Computed values

crystal & symmetry & system & method & remark & result & observed \\
\hline
P2Te5 & C2/m & - & rVV10 & - & bulk modulus B0 27 GPa & - \\
GeSi8C & R3m & +1.5% biaxial strain in the (10-10) plane, other dimensions held & r²SCAN & without LO-TO splitting & highest Γ-point phonon frequency 717 cm^-1 & - \\
WZrC2 & R-3m & - & rev-vdW-DF2 & - & density of electronic states g(E) within roughly 0.2 eV on either side of the Fermi level 0.291 states/eV per atom; average Fermi velocity 5.943 10⁵ m/s & - \\
rutile IrO2 & - & -3.6% biaxial strain in the (110) plane, other dimensions held & rev-vdW-DF2 & - & theoretical energy band gap 0.00 eV & unstrained IrO2 (rutile, P42/mnm): band gap 0 eV (metallic, no gap) \\
Sr2YAgSe4 & P2/m & at 8 GPa & HSE06 & - & theoretical energy band gap 1.24 eV & - \\
ferroelectric LiNbO3 & R3c & at 12 GPa & r²SCAN & - & lattice thermal conductivity at 300 K, averaged over x, y and z 8.509 W/(m·K); phonon thermal conductivity κph in the plane normal to c at 300 K 7.817 W/(m·K); lattice thermal conductivity parallel to c (300 K) 9.892 W/(m·K); mean phonon thermal conductivity κph at 300 K, excluding phonon-isotope scattering 8.527 W/(m·K) & LiNbO3 (R3c) at ambient pressure: thermal conductivity 4.2 W/(m K) (300 K, may be up to 25% too high), thermal conductivity 4.5 W/(m K) (single crystal, in the basal plane, 300 K), thermal conductivity 4.4 W/(m K) (single crystal, along c, 300 K) \\
scheelite-type ScVO4 & I41/a & -0.75% biaxial strain in the (001) plane & WC & - & ΔE vs. the undeformed cell 1.316 meV atom⁻¹; mean in-plane stress (negative in compression) -2.764 GPa & - \\
rutile SnO2 & P4_2/mnm & +3% shear strain between [001] and [110] & HSE06 & - & theoretical minimum vertical band gap 2.787 eV & unstrained SnO2 (rutile, P42/mnm): band gap 3.5 eV \\
SnReS4 & Cm & - & SCAN+rVV10 & - & E_f -0.26 eV atom⁻¹ & - \\
ordered BCl1.5I1.5 & P-6 & - & optPBE-vdW & doubtful & harmonic mean of the directional hole effective masses 1.913 m_e & - \\
Ca2CdO3 & P-3m1 & - & rSCAN & - & theoretical energy band gap 2.80 eV & - \\
NiAlGe & F-43m & +2.4% uniaxial strain along [110] & HSE06 & - & density of electronic states g(E) within roughly 0.2 eV on either side of the Fermi level 0.271 states/eV per atom; average Fermi velocity 11.02 10⁵ m/s; ΔE vs. the undeformed cell 3.543 meV atom⁻¹; σ_uniaxial (tensile > 0) 3.873 GPa & - \\
Sr2CaAu & Amm2 & - & r2SCAN+SOC & - & E_f -0.40 eV atom⁻¹ & - \\
KZnP & P4/nmm & - & PBEsol & - & E_f -0.42 eV atom⁻¹ & - \\
NaCdPO4 & I-4 & -1.5% biaxial strain in the (100) plane & HSE06 & - & theoretical energy band gap 4.93 eV & - \\
V3WAl2C2 & P3m1 & - & MS-PBEl & - & density of electronic states g(E) within roughly 0.2 eV on either side of the Fermi level 0.548 states/eV per atom & - \\
InSnI2Br & Cm & - & r²SCAN & - & theoretical energy band gap 1.65 eV & - \\
Sc2YN3 & Cmcm & - & PBEsol & - & lowest zone-center optical phonon frequency (negative if imaginary) 129.6 cm^-1 & - \\
ZrF4 & Fdd2 & - & SevenNet-0 (machine-learned potential) & doubtful: it relaxed to a cell whose proportions differ from the given one's by over 8% & V/N 16.5 Å^3/atom & ZrF4 (P42/m): volume 12.04 Å³/atom (293 K, diffraction) \\
TlGa3Al2P6 & P3m1 & - & rSCAN & doubtful: the cell isn't fully relaxed & E_f -0.45 eV atom⁻¹ & - \\
Na7SbO6 & R3 & - & DD-RSH-CAM & - & theoretical energy band gap 5.78 eV & - \\
ordered MgS0.2Se0.8 & R3m & - & HSE06 & - & lowest zone-center optical phonon frequency (negative if imaginary) 38.12 cm^-1 & - \\
PbSn4SeTe4 & I4mm & - & HISS & - & theoretical energy band gap 0.42 eV & - \\
ordered Cd0.25Zn0.75Se0.25Te0.75 & R3m & at 2 GPa & HSE06 & - & V/N 27.9 Å^3/atom & - \\
Ga2AlN2P & Imm2 & +1.5% biaxial strain in the (100) plane, other dimensions held & r²SCAN & - & theoretical minimum vertical band gap 0.459 eV & - \\
CaCu4As2 & R-3m & +6.75% shear strain between [0001] and [1-100] & r²SCAN & without LO-TO splitting & highest Γ-point phonon frequency 233 cm^-1 & - \\
orthorhombic LaScO3 & - & +1.2% uniaxial strain along [010] & DD-RSH-CAM & - & theoretical minimum vertical band gap 7.360 eV & unstrained LaScO3 (Pnma): band gap 6.0 eV (onset of optical conductivity) \\
Sc2SeTe2 & R-3m & +2.25% shear strain between [1-100] and [11-20] & rVV10 & - & ΔE vs. the undeformed cell 1.324 meV atom⁻¹; shear stress τ 0.665 GPa & - \\
BiSb3Nb4O16 & P1 & - & r2SCAN+D3(BJ) & - & average high-frequency dielectric constant 5.354; directionally averaged long-wavelength refractive index 2.314 & - \\
Ga6P3As2Sb & P-4m2 & - & PBEsol & - & elastic stiffness c13 51.41 GPa; elastic stiffness c33 114.9 GPa; elastic stiffness c44 54.96 GPa; Poisson's ratio (Voigt–Reuss–Hill average) 0.245; empirically estimated Vickers hardness 6.725 GPa; polycrystalline P-wave velocity 5.203 km/s & - \\
LiYPdGe & F-43m & - & PBEsol & - & elastic stiffness c44 56.60 GPa; Poisson's ratio (Voigt–Reuss–Hill average) 0.308; polycrystalline P-wave velocity 4.753 km/s; transverse sound velocity vt of the polycrystalline aggregate 2.503 km/s; ΘD (elastic) 326.1 K & - \\
Rb2PbZnF6 & Fm-3m & at 5 GPa & r²SCAN & without LO-TO splitting & highest Γ-point phonon frequency 544 cm^-1 & - \\